First-principles data

We ran r²SCAN+rVV10 on a (001) slab of orthorhombic La$_{3}$Co in Pnma (9.7 Å slab) and found that its calculated band gap is 0.00 eV. As measured, bulk La3Co (Pnma) has a band gap of 0 eV (a metal, no gap).
We ran HSEsol on a (100) slab of orthorhombic copper germanium selenide (Cu$_{2}$GeSe$_{3}$) in Cmc2$_{1}$ (17.5 Å slab) and found that its calculated band gap is 1.16 eV. When bulk Cu2GeSe3 (monoclinic) is measured, the band gap is 0.78 eV.
We ran HSEsol on a slab cut parallel to the (11$\bar{2}$0) plane of PdAgSn$_{2}$ (about 10 Å thick, with bismuth in place of the outermost tin) and found that its calculated band gap is 0.00 eV.
When monoclinic InSbS in C2/m is calculated with HSE06+D3, the calculated band gap is 1.53 eV.
We ran HSE03 on a slab cut parallel to the (101) plane of manganese(II) nitride (Mn$_{3}$N$_{2}$) (about 11 Å thick, with cobalt in place of the outermost manganese) and found that its calculated band gap is 0.00 eV.
When the (100) surface of TbRu2P2 in I4/mmm (4.0 Å film) is calculated with PBEsol+DMFT (remark: 4f levels left out), the calculated band gap is 0.00 eV.
When orthorhombic Cu$_{2}$Pd$_{3}$O$_{8}$ in Imm2 is calculated with hybrid DFT (HSE06), the calculated band gap is 0.00 eV.
We ran hybrid DFT (HSE06) on a (10$\bar{1}$0) slab of rhombohedral BaRh$_{2}$In in R$\bar{3}$m (5.3 Å slab) and found that its calculated band gap is 0.00 eV.
We ran hybrid DFT (HSE06) on a (110) slab of tetragonal Pb$_{3}$Sn$_{2}$S$_{4}$Se in I4mm (11.7 Å slab) and found that its calculated band gap is 1.11 eV.
We ran vdW-DF on tetragonal Sc$_{3}$HfCu$_{2}$ in P4/mmm and found that its calculated band gap is 0.00 eV.
When a (11$\bar{2}$0) slab of rhombohedral AgCu$_{3}$ in R$\bar{3}$m (5.3 Å slab) is calculated with r²SCAN+D3(BJ)-ATM, the calculated band gap is 0.00 eV.
We ran HSE12s on tetragonal ordered Sr$_{0.5}$Ca$_{1.5}$CuSb in P$\bar{4}$m2 (remark: doubtful: the gap is so narrow that the bands may be crossed or inverted) and found that its calculated band gap is 0.13 eV.
We ran DFT (PBEsol) on tetragonal HfZr$_{2}$Au in P4/mmm and found that its calculated band gap is 0.00 eV.
When monoclinic Te$_{3}$SeO$_{8}$ in Pm is calculated with GW (G₀W₀@r²SCAN), the calculated band gap is 4.98 eV.
We ran HSE12 on a (110) slab of monoclinic Sc$_{8}$AgGa$_{2}$ in C2/m (13.3 Å slab) and found that its calculated band gap is 0.00 eV.
When a (100) slab of orthorhombic Li$_{4}$CuNBr$_{2}$ in Immm (5.5 Å slab) is calculated with HISS+SOC, the calculated band gap is 0.58 eV.